Formula; Symmetry; Case; measured; Method; Remark; Result
α-B2O3; P3121; -; -; r²SCAN; -; cV(298 K) 0.886 J/g·K
ordered Mg0.25Hg0.75Te; I-42m, no. 121; -; -; r2SCAN+rVV10; -; "pressure dependence ∂νi/∂P of the highest-frequency vibration 10.9 cm-1/GPa; γi of the highest-frequency mode 1.81; minimum mode Grüneisen parameter γ_min (ω ≥ 50 cm-1) 1.5; volumetric elastic modulus 42 GPa"
CaMg5Bi4; P-3m1; -; -; r2SCAN+rVV10; -; "mean vibrational wavenumber of the Ca sublattice 142 1/cm; mean vibrational wavenumber of the Mg sublattice 192 1/cm; mean vibrational wavenumber of the Bi sublattice 71 1/cm"
CsDyS2; R-3m, no. 166; -; -; r2SCAN+rVV10; -; cV(298 K) 0.262 J/g·K
Bi6SeO12; R-3, no. 148; -; -; r²SCAN; -; "mean vibrational wavenumber of the Bi sublattice 107 1/cm; mean vibrational wavenumber of the Se sublattice 285 1/cm; mean vibrational wavenumber of the O sublattice 360 1/cm"
Pb2OF2; P42/nmc, no. 137; n-type conduction; -; r2SCAN+SOC; -; "S at carrier concentration 1e+18 cm⁻³ and T = 300 K -429 μV/K; S at carrier concentration 1e+19 cm⁻³ and T = 300 K -238 μV/K; S at carrier concentration 1e+20 cm⁻³ and T = 300 K -85 μV/K; S at carrier concentration 1e+21 cm⁻³ and T = 300 K -21 μV/K"
CuCd2(PO4)2; P-1, no. 2; -; -; r²SCAN; -; magnetization M 0.00 Bohr magnetons per atom
Sr3UO6; P21/c; -; -; r²SCAN; -; "αh 5.22; polaron binding energy for holes 279 meV; averaged LO-phonon energy ELO 50 meV"
HoNi4As2; P42/mnm, no. 136; -; -; r²SCAN; -; "Eliashberg coupling constant λ 0.25; relative contribution of the three lowest phonon branches to λ 11 %; SC transition temperature with 4f magnetism ignored 0.00 K; anisotropic superconducting Tc neglecting 4f magnetic moments 0.00 K; renormalized Sommerfeld coefficient γ0(1 + λep) 13 mJ/(K² mol of formula units); density of states at the Fermi level for both spins 0.61 per eV per atom"
MgTa2N4; Cmcm, no. 63; n-type conduction; -; HSE06+SOC; -; "S at carrier concentration 1e+18 cm⁻³ and T = 300 K -476 μV/K; S at carrier concentration 1e+19 cm⁻³ and T = 300 K -280 μV/K; S at carrier concentration 1e+20 cm⁻³ and T = 300 K -107 μV/K; S at carrier concentration 1e+21 cm⁻³ and T = 300 K -30 μV/K"
BaCuScS3; Cmcm, no. 63; -; -; r²SCAN; -; total (electronic + ionic) dielectric constant 17.5
AgGaSiS4; I-4; at 300 K; -; r²SCAN; -; "3rd-order/2nd-order force ratio in percent for thermal displacements with classical statistics 18; percent of heat-carrying phonon scattering due to four-phonon processes 17; percentage of lattice thermal conductivity from wave-like tunnelling 4"
Hg2BeTe3; Cmc21, no. 36; -; -; r2SCAN+SOC; The undoped crystal's own electrons and holes change the coefficient by 10 μV/K or more up to 10¹⁸ per cm³ at 900 K, and the second set's often at heavier doping and lower temperature too. Those values hang on the gap, and on giving electrons and holes the same relaxation time. r2SCAN usually makes a gap too narrow. HSE06 gives these bands a gap of 0.93 eV; "undoped thermopower at 300 K with ∇T along a -420 μV/K; undoped thermopower at 600 K with ∇T along a -292 μV/K; undoped thermopower at 900 K with ∇T along a -233 μV/K; Sb (undoped, 300 K) -643 μV/K; Sb (undoped, 600 K) -369 μV/K; Sb (undoped, 900 K) -278 μV/K"
MgMnGa4Se8; C2, no. 5; -; -; r2SCAN+rVV10; without LO-TO splitting; highest phonon wavenumber at q = 0 (without LO–TO splitting) 298 1/cm
ZnGaON; Pmc21, no. 26; at 600 K; -; r²SCAN; -; "median mean free path of heat-carrying phonons 100 nm; median phonon group velocity (heat-carrying modes) 3.3 km s⁻¹; median phonon scattering time for heat-carrying modes 22 ps"
shcherbinaite (V2O5); -; -; -; r2SCAN+rVV10; -; "mean vibrational wavenumber of the V sublattice 368 1/cm; mean vibrational wavenumber of the O sublattice 448 1/cm"
MgAl2S4; R-3m, no. 166; n-type conduction; -; HSE06+SOC; -; "S at carrier concentration 1e+18 cm⁻³ and T = 900 K -713 μV/K; S at carrier concentration 1e+19 cm⁻³ and T = 900 K -515 μV/K; S at carrier concentration 1e+20 cm⁻³ and T = 900 K -319 μV/K; S at carrier concentration 1e+21 cm⁻³ and T = 900 K -139 μV/K"
Ba3LaS4; P2/c; -; -; r2SCAN+rVV10; -; "closest La–S contact distance 2.97 Å; closest Ba–S contact distance 3.10 Å"
Ga2Se5; C2/m, no. 12; -; -; r2SCAN+SOC; -; "Seebeck coefficient S of the undoped material in its most conductive direction at 900 K -443 μV/K; zero-doping Seebeck coefficient at 900 K in the second most conductive principal direction -370 μV/K; Seebeck coefficient S of the undoped material at 900 K along the principal axis of lowest conductivity -91 μV/K"
ceria (CeO2); -; -; highest zone-centre phonon 465 cm⁻¹ (fluorite); r²SCAN; without LO-TO splitting; highest phonon wavenumber at q = 0 (without LO–TO splitting) 435 1/cm
c-Zr3N4; I-43d; electrons; -; HSE06+SOC; -; "maximum power factor per unit relaxation time (PF/τ) at 300 K 5.1 ×10¹⁰ W/(m K² s); maximum power factor per unit relaxation time (PF/τ) at 600 K 14 ×10¹⁰ W/(m K² s); maximum power factor per unit relaxation time (PF/τ) at 900 K 25 ×10¹⁰ W/(m K² s)"
3R-MoTe2; R3m, no. 160; p-type conduction; -; HSE06+SOC; -; "S at carrier concentration 1e+18 cm⁻³ and T = 600 K 670 μV/K; S at carrier concentration 1e+19 cm⁻³ and T = 600 K 472 μV/K; S at carrier concentration 1e+20 cm⁻³ and T = 600 K 276 μV/K; S at carrier concentration 1e+21 cm⁻³ and T = 600 K 109 μV/K"
o'-P2O5; Pnma; at 300 K; -; r2SCAN+rVV10; -; "κ_lat 7.9 W/m-K; lattice contribution to thermal conductivity in the isotopically pure limit 8.0 W/m-K; κ_lat (grain size 100 nm) 6.1 W/m-K; phonon thermal diffusivity 3.6 mm²/s; isochoric volumetric heat capacity 2.18 MJ/(m³ K); specific-heat-weighted anharmonic phonon linewidth in percent of frequency 1.2"
rippite (KNbSi2O7); -; -; -; r²SCAN; -; "largest electro-optic tensor element rij 10.9 pm/V; maximum electro-optic figure of merit n³r 57.3 pm/V; highest n³r normalized by the relative permittivity in the field direction 8.22 pm/V"